1. Ba2CuO2F [R-3m, no. 166], +1% biaxial strain in the (0001) plane: r2SCAN+D3(BJ)-ATM (remark: without LO-TO splitting) ω_max(Γ) 642 cm-1
2. SrCd2F6 [P-31m]: LDA (remark: without LO-TO splitting) ω_max(Γ) 428 cm-1
3. ordered Si0.5Ge0.5 [Iba2, no. 45]: r²SCAN (remark: without LO-TO splitting) ω_max(Γ) 423 cm-1; vs lab value: Si0.5Ge0.5 (diamond-type random alloy, Fd-3m): highest zone-centre phonon 490 cm⁻¹ (film, 300 K, Raman scattering)
4. ordered Al0.25Ga0.75S [C2, no. 5]: GGA-PBEsol (remark: without LO-TO splitting) ω_max(Γ) 426 cm-1
5. RbKCsTiOF5 [Imm2, no. 44]: SevenNet-l3i5 (machine-learned potential) (remark: without LO-TO splitting) ω_max(Γ) 839 cm-1
6. YSc2GaN4 [Pmm2, no. 25], on the lattice of YIn2GaN4: r²SCAN (remark: without LO-TO splitting) ω_max(Γ) 609 cm-1
7. Pb2SnSe2Te [P-3m1, no. 164], +4.5% biaxial strain in the (10-10) plane: rev-vdW-DF2 (remark: without LO-TO splitting) ω_max(Γ) 128 cm-1
8. Ag3PO4 [R3c, no. 161]: r²SCAN (remark: without LO-TO splitting) ω_max(Γ) 1002 cm-1
9. SnGe5Se5Te [P3m1], at 1.5 GPa: LDA (remark: without LO-TO splitting) ω_max(Γ) 202 cm-1
10. CaAg2Cu4 [I4/mmm, no. 139]: PET-OMAD-S (machine-learned potential) (remark: without LO-TO splitting) ω_max(Γ) 265 cm-1
11. Cs3Rb2CuSb2 [R-3m, no. 166]: r2SCAN+D3(BJ)-ATM (remark: without LO-TO splitting) ω_max(Γ) 235 cm-1
12. CsBaSbBr6 [P312]: r²SCAN (remark: without LO-TO splitting) ω_max(Γ) 156 cm-1
13. Ag3BiS4 [I-42m, no. 121]: HSE (remark: without LO-TO splitting) ω_max(Γ) 306 cm-1
14. CoNiCuAl2 [P3m1, no. 156]: HISS (remark: without LO-TO splitting) ω_max(Γ) 396 cm-1
15. In3Ga2Al2N7 [I-4m2, no. 119]: GGA-PBEsol (remark: without LO-TO splitting) ω_max(Γ) 722 cm-1
16. Ga2Al5P7 [R3m, no. 160]: GGA-PBEsol (remark: without LO-TO splitting) ω_max(Γ) 476 cm-1
17. Ba2CuAgCd2S5 [Cm, no. 8], +2.25% biaxial strain in the (001) plane: r²SCAN (remark: without LO-TO splitting) ω_max(Γ) 302 cm-1
18. Mg2SeCl2 [P-3m1, no. 164]: rev-vdW-DF2 (remark: without LO-TO splitting) ω_max(Γ) 357 cm-1
19. HfRuCuSi2 [I-4m2, no. 119], +2.25% biaxial strain in the (001) plane: GGA-PBEsol (remark: without LO-TO splitting) ω_max(Γ) 536 cm-1
20. B2NP [I-42d], -1% uniaxial strain along [100]: r²SCAN (remark: without LO-TO splitting) ω_max(Γ) 940 cm-1
21. AuAlS2 [I-42d]: HSE (remark: without LO-TO splitting) ω_max(Γ) 446 cm-1
22. ordered Ta2W0.5Mo0.5 [P4/mmm, no. 123]: r²SCAN (remark: without LO-TO splitting) ω_max(Γ) 214 cm-1
23. CaCd2Zn2Te5 [R3m, no. 160]: HSE (remark: without LO-TO splitting) ω_max(Γ) 230 cm-1
24. beta-MoB: LDA (remark: without LO-TO splitting) ω_max(Γ) 707 cm-1